Computed values

Calculations on CoPd7 in Fm-3m with EAM (force field) yield a shear modulus (Hill average) of 57.02 GPa, a Young's modulus (Hill average) of 156.3 GPa, an elastic constant C11 of 245.9 GPa, an elastic constant C12 of 179.8 GPa, an elastic constant C44 of 82.13 GPa and a Poisson's ratio (Hill average) of 0.371.
With PET-MAD-S 1.6 (machine-learned potential), we obtain for RaPbCl6 in R-3 a shear modulus (Hill average) of 9.43 GPa, a Young's modulus (Hill average) of 24.34 GPa, an elastic constant C11 of 24.95 GPa, an elastic constant C12 of 9.17 GPa, an elastic constant C13 of 16.90 GPa and an elastic constant C33 of 59.83 GPa.
With EAM (force field), we obtain for CoCu4 in P42/m a shear modulus (Hill average) of 53.78 GPa, a Young's modulus (Hill average) of 142.0 GPa, an elastic constant C11 of 190.5 GPa, an elastic constant C12 of 94.12 GPa, an elastic constant C13 of 112.8 GPa and an elastic constant C33 of 166.6 GPa.
Calculations on AlIn4Sb3As2 in R3m with PET-OMat-S (machine-learned potential) yield a shear modulus (Hill average) of 20.56 GPa, a Young's modulus (Hill average) of 53.28 GPa, an elastic constant C11 of 74.71 GPa, an elastic constant C12 of 30.86 GPa, an elastic constant C13 of 24.26 GPa and an elastic constant C33 of 83.27 GPa.
Calculations on MgAl2Se4 in Aem2 with MACE-MPA-0 (machine-learned potential) yield a shear modulus (Hill average) of 20.47 GPa, a Young's modulus (Hill average) of 51.66 GPa, a highest zone-centre vibration of the computed cell of 381.3 cm⁻¹, an energy relative to the I-4 order of 20.55 meV/atom, a Poisson's ratio (Hill average) of 0.262 and a longitudinal speed of sound in a polycrystal of 4.210 km/s.
Calculations on Zr2RuNiBi2 in I-42d with SevenNet-0 (machine-learned potential) yield a shear modulus (Hill average) of 20.38 GPa, a Young's modulus (Hill average) of 57.70 GPa, an elastic constant C11 of 159.4 GPa, an elastic constant C12 of 92.15 GPa, an elastic constant C13 of 90.78 GPa and an elastic constant C33 of 157.9 GPa.
With PET-OMat-S (machine-learned potential), we obtain for ScInGaTiO6 in R3 a shear modulus (Hill average) of 66.93 GPa, a Young's modulus (Hill average) of 176.3 GPa, an elastic constant C11 of 283.6 GPa, an elastic constant C12 of 153.6 GPa, an elastic constant C13 of 98.74 GPa and an elastic constant C33 of 209.7 GPa.
Calculations on cubic cesium lead chloride with MACE-MPA-0 (machine-learned potential) yield a shear modulus (Hill average) of 9.86 GPa, a Young's modulus (Hill average) of 25.65 GPa, an elastic constant C11 of 45.59 GPa, an elastic constant C12 of 9.35 GPa, an elastic constant C44 of 6.40 GPa and a Poisson's ratio (Hill average) of 0.300. Measurements on it find a shear modulus of 5.67 GPa (cubic perovskite, 323 K, Hill average of single-crystal constants, pulse ultrasonic elastic constants), a C44 of 5.04 GPa (by ultrasound) and a Poisson's ratio of 0.373 (cubic perovskite, single crystal, 323 K, isotropic Hill average from single-crystal elastic constants, ultrasonic pulse).
With PET-OMAD-S (machine-learned potential), we obtain for Sr2AgBi in Fm-3m a shear modulus (Hill average) of 20.27 GPa, a Young's modulus (Hill average) of 50.75 GPa, an energy relative to the P4/mmm (form 1) structure of -104.0 meV/atom, a Poisson's ratio (Hill average) of 0.252, a longitudinal speed of sound in a polycrystal of 3.050 km/s and a transverse speed of sound in a polycrystal of 1.758 km/s.
Calculations on Mn3Pt5 in P4/mmm with PET-OMat-S (machine-learned potential) (remark: not the ground state) yield a shear modulus (Hill average) of 64.65 GPa, a Young's modulus (Hill average) of 170.8 GPa, an elastic constant C11 of 273.1 GPa, an elastic constant C12 of 87.75 GPa, an elastic constant C13 of 126.3 GPa and an elastic constant C33 of 207.7 GPa.
Calculations on CaPb2S3 in I4/mmm with PET-OMAD-S (machine-learned potential) yield a shear modulus (Hill average) of 26.47 GPa, a Young's modulus (Hill average) of 68.30 GPa, an elastic constant C11 of 91.93 GPa, an elastic constant C12 of 55.23 GPa, an elastic constant C13 of 16.48 GPa and an elastic constant C33 of 128.6 GPa.
Calculations on MgHgPb2As4 in I-4 (at the lattice parameters of MgHgSn2As4) with GAM yield a shear modulus (Hill average) of 18.22 GPa, a Young's modulus (Hill average) of 48.18 GPa, an elastic constant C11 of 60.37 GPa, an elastic constant C12 of 37.44 GPa, an elastic constant C13 of 37.84 GPa and an elastic constant C33 of 59.25 GPa.
With PET-MAD-S 1.6 (machine-learned potential), we obtain for K2GeBr4 in I4/mmm a shear modulus (Hill average) of 8.81 GPa, a Young's modulus (Hill average) of 22.87 GPa, an elastic constant C11 of 43.95 GPa, an elastic constant C12 of 5.13 GPa, an elastic constant C13 of 9.12 GPa and an elastic constant C33 of 35.83 GPa.
With PET-OMAD-S (machine-learned potential), we obtain for Cu2HgGeS2Te2 in Fmm2 a shear modulus (Hill average) of 18.36 GPa, a Young's modulus (Hill average) of 49.93 GPa, a Poisson's ratio (Hill average) of 0.360, a longitudinal speed of sound in a polycrystal of 3.636 km/s, a transverse speed of sound in a polycrystal of 1.702 km/s and an elastic Debye temperature of 199.0 K.
With r2SCAN, we obtain for LiZn2AlSe4 in I-4 a shear modulus (Hill average) of 25.29 GPa, a Young's modulus (Hill average) of 65.58 GPa, an elastic constant C11 of 74.66 GPa, an elastic constant C12 of 43.81 GPa and an elastic constant C13 of 42.67 GPa.
With PBEsol, we obtain for CsKZnPb in Ama2 (on the lattice of CsKCdPb) a shear modulus (Hill average) of 4.02 GPa, a Young's modulus (Hill average) of 10.57 GPa, a Poisson's ratio (Hill average) of 0.316, a longitudinal speed of sound in a polycrystal of 1.841 km/s and a transverse speed of sound in a polycrystal of 0.954 km/s.
Calculations on TlScF6 in R-3 with r2SCAN yield a shear modulus (Hill average) of 18.12 GPa, a Young's modulus (Hill average) of 38.39 GPa, an elastic constant C11 of 32.21 GPa, an elastic constant C12 of -10.04 GPa and an elastic constant C13 of 17.54 GPa.
With PET-OMAD-S (machine-learned potential), we obtain for TiPtGe in P4/nmm a shear modulus (Hill average) of 39.18 GPa, a Young's modulus (Hill average) of 107.3 GPa, an elastic constant C11 of 185.7 GPa, an elastic constant C12 of 132.0 GPa, an elastic constant C13 of 106.7 GPa and an elastic constant C33 of 178.3 GPa.
Calculations on Ba2SnOS3 in Immm with SevenNet-0+D3(BJ) (machine-learned potential) yield a shear modulus (Hill average) of 23.87 GPa, a Young's modulus (Hill average) of 62.35 GPa, a Poisson's ratio (Hill average) of 0.306, a longitudinal speed of sound in a polycrystal of 4.156 km/s, a transverse speed of sound in a polycrystal of 2.197 km/s and an elastic Debye temperature of 252.6 K.
With MACE-MPA-0 (machine-learned potential), we obtain for Mg3Y2Co2 in C2/m a shear modulus (Hill average) of 24.50 GPa, a Young's modulus (Hill average) of 63.86 GPa, a Poisson's ratio (Hill average) of 0.303, a longitudinal speed of sound in a polycrystal of 4.563 km/s, a transverse speed of sound in a polycrystal of 2.424 km/s and an elastic Debye temperature of 292.4 K.
With SevenNet-l3i5 (machine-learned potential), we obtain for Sc6Ru3Pd2 in Immm a shear modulus (Hill average) of 23.25 GPa, a Young's modulus (Hill average) of 64.93 GPa, a Poisson's ratio (Hill average) of 0.397, a longitudinal speed of sound in a polycrystal of 4.624 km/s, a transverse speed of sound in a polycrystal of 1.914 km/s and an elastic Debye temperature of 242.9 K.
With r2SCAN, we obtain for Cs2HfClBr5 in I4mm a shear modulus (Hill average) of 6.36 GPa, a Young's modulus (Hill average) of 16.08 GPa, an elastic constant C11 of 20.69 GPa, an elastic constant C12 of 5.02 GPa and an elastic constant C13 of 8.26 GPa.
Calculations on SiSn in P63mc with r2SCAN yield a shear modulus (Hill average) of 42.38 GPa, a Young's modulus (Hill average) of 104.2 GPa, an elastic constant C11 of 125.9 GPa, an elastic constant C12 of 38.82 GPa and an elastic constant C13 of 27.02 GPa.
Calculations on BaPt in P63/mmc with PBEsol yield a shear modulus (Hill average) of 19.83 GPa, a Young's modulus (Hill average) of 53.36 GPa, an elastic constant C11 of 76.40 GPa, an elastic constant C12 of 42.00 GPa, an elastic constant C13 of 40.62 GPa and an elastic constant C33 of 132.9 GPa.
With MACE-MPA-0 (machine-learned potential), we obtain for LuScSi in I4/mmm a shear modulus (Hill average) of 48.62 GPa, a Young's modulus (Hill average) of 119.8 GPa, an elastic constant C11 of 121.0 GPa, an elastic constant C12 of 59.18 GPa, an elastic constant C13 of 35.97 GPa and an elastic constant C33 of 166.6 GPa.
With SevenNet-0 (machine-learned potential), we obtain for Rh2AuGe in Fm-3m (at the lattice parameters of Rh2CuGe) a shear modulus (Hill average) of 33.68 GPa, a Young's modulus (Hill average) of 98.01 GPa, an elastic constant C11 of 386.4 GPa, an elastic constant C12 of 351.0 GPa, an elastic constant C44 of 51.79 GPa and a Poisson's ratio (Hill average) of 0.455.
Calculations on MnPtCoAl in F-43m with SevenNet-0 (machine-learned potential) yield a shear modulus (Hill average) of 17.97 GPa, a Young's modulus (Hill average) of 52.18 GPa, an elastic constant C11 of 183.0 GPa, an elastic constant C12 of 181.3 GPa, an elastic constant C44 of 55.99 GPa and a Poisson's ratio (Hill average) of 0.452.
Calculations on YPd2Al in P63/mmc with PET-MAD-S 1.6 (machine-learned potential) yield a shear modulus (Hill average) of 39.93 GPa, a Young's modulus (Hill average) of 106.2 GPa, an elastic constant C11 of 165.7 GPa, an elastic constant C12 of 89.89 GPa, an elastic constant C13 of 70.82 GPa and an elastic constant C33 of 145.2 GPa.
Calculations on Ti3WRu3Co in P4mm with PBEsol yield a shear modulus (Hill average) of 92.39 GPa, a Young's modulus (Hill average) of 244.9 GPa, an elastic constant C11 of 360.5 GPa, an elastic constant C12 of 117.7 GPa, an elastic constant C13 of 205.2 GPa and an elastic constant C33 of 342.7 GPa.
Calculations on Fe3Au5CoNi in Pm with PET-OMat-S (machine-learned potential) yield a shear modulus (Hill average) of 40.08 GPa, a Young's modulus (Hill average) of 110.1 GPa, a Poisson's ratio (Hill average) of 0.373, a longitudinal speed of sound in a polycrystal of 3.745 km/s, a transverse speed of sound in a polycrystal of 1.683 km/s and an elastic Debye temperature of 229.7 K.
With HISS, we obtain for Mn2AlIn in P4/mmm (remark: doubtful) a shear modulus (Hill average) of 32.06 GPa, a Young's modulus (Hill average) of 82.41 GPa, an elastic constant C11 of 122.7 GPa, an elastic constant C12 of 24.84 GPa, an elastic constant C13 of 40.13 GPa and an elastic constant C33 of 121.4 GPa.
With MACE-MPA-0 (machine-learned potential), we obtain for Ti2NbPt in Ama2 a shear modulus (Hill average) of 70.42 GPa, a Young's modulus (Hill average) of 188.6 GPa, a Poisson's ratio (Hill average) of 0.339, a longitudinal speed of sound in a polycrystal of 5.468 km/s, a transverse speed of sound in a polycrystal of 2.700 km/s and an elastic Debye temperature of 354.5 K.